MACE-MPA-0 (machine-learned potential) predicts that In in Fm-3m has a volume of 27 Å³ per atom. When In (I4/mmm) is measured, the volume is 26.14 Å³/atom (diffraction).
WC predicts that SrFe2GeO6 in P4/mmm (at p = 2 GPa) has a magnetic moment of 0.6 μB per atom.
revTPSS predicts that ScY2AlN4 in P-42m has an electron effective mass of 0.32 electron masses.
r2SCAN+rVV10 predicts that Be2RuPt in P4/mmm (at p = 6 GPa) has a lowest optical phonon at the zone centre (negative if imaginary) of 120.9 cm⁻¹.
GGA-PBE gives Sr2FeNiO6 in P4/mmm (+1.12% shear strain between [001] and [100]) a density of states within about 0.2 eV of the Fermi level of 0.612 states/eV per atom, a largest spin moment on one atom of 2.674 μB, an energy relative to the unstrained cell of 0.396 meV/atom and a shear stress of 1.010 GPa.
r²SCAN gives double perovskite LiSr2ReO6 in Fm-3m a Poisson's ratio (Hill average) of 0.259, a longitudinal speed of sound in a polycrystal of 5.391 km/s, a transverse speed of sound in a polycrystal of 3.073 km/s and an elastic Debye temperature of 443.2 K.
PET-MAD-S 1.6 (machine-learned potential) predicts that PtMgSe2 in C2/m has a formation energy of -0.8 eV per atom.
r2SCAN+D3(BJ) predicts that chalcopyrite LiInS2 has a volume of 22 Å³ per atom. In the lab, LiInS2 (Pna21) shows a volume of 22.43 Å³/atom (diffraction).
MACE-MPA-0 (machine-learned potential) gives FeCdIn8 in C222 (shear strain of +1.8% between the [010] and [100] directions) an energy relative to the unstrained cell of 0.104 meV/atom and a shear stress of 0.071 GPa.
GGA-PBEsol gives LiNi3Cu3Sn in Amm2 (biaxial ε_∥ = -2.4%, (100) plane) a volume of 12 Å³ per atom.
revPBE gives ScInAlN3 in Imm2 (remark: doubtful: it includes the strain energy of another functional's geometry) a formation energy of -0.6 eV per atom.
GGA-PBEsol gives Hf5Zr3N8 in Cm (-2% uniaxial strain along [010]) (remark: doubtful) an energy relative to the unstrained cell of 5.567 meV/atom.